crystal  space group  case  theory  remark  result  experimental value
Sn₂GeSiO₈  Pm, No. 6  (001) plane strained biaxially by +1.5%  GGA-PBEsol  -  a 4.571 angstrom; cell length b 3.060 angstrom; c 9.010 angstrom; mass per unit volume 6.142 g/cm³; ⟨dNN⟩ 1.905 angstrom; minimum first-shell coordination distance d_min of O 1.754 angstrom  -
CaLiBi  P4/nmm, No. 129  -  RPBE+D3  doubtful  conduction-band effective mass 0.65 m_e  -
Fe₃Pt₅  Pm, No. 6  -  GGA-PBEsol  -  mass per unit volume 17.02 g/cm³; ⟨dNN⟩ 2.595 angstrom; a 4.665 angstrom; cell length b 2.715 angstrom; c 8.971 angstrom; angle between the a and c axes of the conventional cell 100.9 degrees  -
AgSrN  P4₂/mmc, No. 131  -  GGA-PBE  -  GH 34.11 GPa; modulus of elasticity (Hill average) 87.69 GPa; single-crystal elastic constant C11 170.6 GPa; single-crystal elastic constant C12 41.70 GPa; single-crystal elastic constant C13 32.11 GPa; single-crystal elastic constant C33 90.31 GPa  -
GeHfO4  P-6m2  -  HSE06@PBE  -  computed band gap 6.04 eV  -
vanadium dioxide  P4₂/mnm, No. 136  lattice fixed to that of NbO₂  LDA  -  magnetic moment 0.33 μ_B/atom  -
HfZrTi₂O₈  Cm, No. 8  uniaxial strain ∥ [010]: -3%, transverse dimensions constant  r²SCAN  -  total (electronic + ionic) dielectric constant 17.0  -
zinc aluminate  -  2D slab  GGA-PBE  -  VBM depth below vacuum 4.84 eV  -
In₄GaAs₂Bi₃  I-4m2, No. 119  -  GGA-PBEsol  -  formation energy per atom -0.01 eV/atom  -
W₂MoO₉  Cmmm, No. 65  -  PBE0@PBE  -  computed band gap 2.48 eV  -
Si₁₅C  Amm2, No. 38  -  GFN1-xTB (tight binding)  -  bulk modulus B0 89 GPa  -
InS  -  sheet, -0.75% uniaxial strain in its plane, at right angles to a shortest lattice vector  PET-OMAD-S (machine-learned potential)  without LO-TO splitting  ω_max(Γ) 290 cm^-1  -
ZrVIrSi2  I-4m2  -  GGA-PBEsol  -  magnetic moment 0.43 μ_B/atom  -
SnGe₃O₄  Pm, No. 6  -  LDA  -  hole effective mass mh* harmonically averaged over directions 0.579 m_e  -
K₁₀N₃I  P-6m2, No. 187  -  revPBE+D3(BJ)  doubtful: it includes the strain energy of another functional's geometry  formation energy per atom 0.14 eV/atom  -
silicon dioxide  P6₂22, No. 180  (0001) plane strained biaxially by +3%  r²SCAN  -  computed band gap 6.01 eV  unstrained SiO2 (phase not stated): band gap = 8.6 eV
Ti₃SnSe₈  -  2D slab  rSCAN  doubtful  work function Φ 5.52 eV  -
dicopper tin trisulfide  Cm, No. 8  uniaxial [100] strain of +2%  LDA  -  average DOS within approximately ±0.4 eV of the Fermi level 0.351 states/eV per atom  -
NiAs-type ferrous sulfide  P6₃/mmc, No. 194  lattice fixed to that of FeSe  SCAN  -  magnetic moment 1.78 μ_B/atom  -
Sb₄S₃Se₃  Pm, No. 6  uniaxial [010] strain of -0.5%  r2SCAN+D3(BJ)  -  a 11.39 angstrom; cell length b 3.894 angstrom; c 11.74 angstrom; mass per unit volume 5.235 g/cm³; ⟨dNN⟩ 2.569 angstrom; minimum first-shell coordination distance d_min of S 2.462 angstrom  -
GeSiO₄  Cmmm, No. 65  uniaxial [100] strain of -1.2%  r²SCAN  -  lowest zone-center optical phonon frequency (negative if imaginary) 191.0 cm^-1; average ε∞ 3.602  -
zinc blende aluminum antimonide  -  (111) plane strained biaxially by +1.2%  GGA-PBE  -  volume 30.7 Å^3/atom  unstrained AlSb (F-43m): volume = 28.86 Å³/atom (diffraction)
MnZrO₃  R3c, No. 161  (0001) plane strained biaxially by -3%  GGA-PBE  -  computed direct gap Eg,dir 1.786 eV  -
Ta₃WMo₂  Amm2, No. 38  uniaxial [010] strain of -0.75%  PET-OMat-S (machine-learned potential)  -  volume 16.9 Å^3/atom  -